BeAl₂Te₄ (beryllium aluminum telluride) (#121) by HSE06+D3 → energy of formation -0.48 eV/atom
TlInO₂Cl₂(010) surface (#13) by HSE06, with the vacuum from r2SCAN+rVV10 → ionisation energy by HSE06 8.54 eV, electron affinity by HSE06 at the most stable face 5.86 eV
BaLaAu (P63mc) by r2SCAN+rVV10 → calculated band gap 0.00 eV
Mo₃O₂S₇ (#38) by r2SCAN+D4 → calculated band gap 1.59 eV
CrVSe₂Cl₂ (#25) by r2SCAN+rVV10 (remark: the magnetic order is undecided) → largest atomic moment 2.85 μB, magnetisation 0.45 T, size of the spin polarisation at Fermi level 95 %, lead of parallel spins over the best other order 1 meV per magnetic atom
GaSb, doped with 10^18.5 cm⁻³ Si, grown at 460 °C with anion share 0.5 by VASP (PBEsol with hybrid band edges) → log10 of the holes per cm³ 18.50, acceptor level 0.0101 eV, log10 of the compensating charge per cm³ 15.12, log10 of the solubility per cm³ 19.17, supersaturation -0.200 eV
aluminum tungstate (#60) by r2SCAN meta-GGA → energy of formation -2.59 eV/atom
Mn₄Ni₅Sb₄ (manganese nickel antimonide) (#160) by r2SCAN meta-GGA → density 7.95 g/cm³, energy above competing phases 38 meV/atom, cohesive energy 3.88 eV/atom, states at Fermi level 0.35 per eV per atom
ScAlF₆ (scandium aluminum fluoride) (#148), (011̄2) surface by r2SCAN+rVV10 → ionization energy 10.42 eV
BN: monolayer hexagonal BN with 1 C and 1 O added, and 3 B removed, structure 771daf by our DFT code (PBEsol) → energy from the start -1.48 eV
Si: the Si(001) surface with 1 Sb, 1 Si and 3 H added, structure 8f566d by our DFT code (PBEsol) → energy from the start -1.98 eV
α-Sr2V2O7 (P-1) by r2SCAN meta-GGA → volume 14.5 Å³/atom; vs lab value: Sr2V2O7 (P41): volume = 14.50 Å³/atom (diffraction)
Ca₂Si₃ (calcium silicide) (#63) by r2SCAN meta-GGA → net moment 0.00 μB/atom
intermetallic TiPt₂Al₇ (#139) by r2SCAN meta-GGA → density 6.29 g/cm³, energy above competing phases 2 meV/atom, cohesive energy 4.87 eV/atom, states at Fermi level 0.32 per eV per atom
BeCN2 (Pmc21) by r2SCAN+rVV10 → energy of formation -0.60 eV/atom
Au on Ir(111) by RPBE with the computational hydrogen electrode → overpotential of oxygen reduction 0.849 V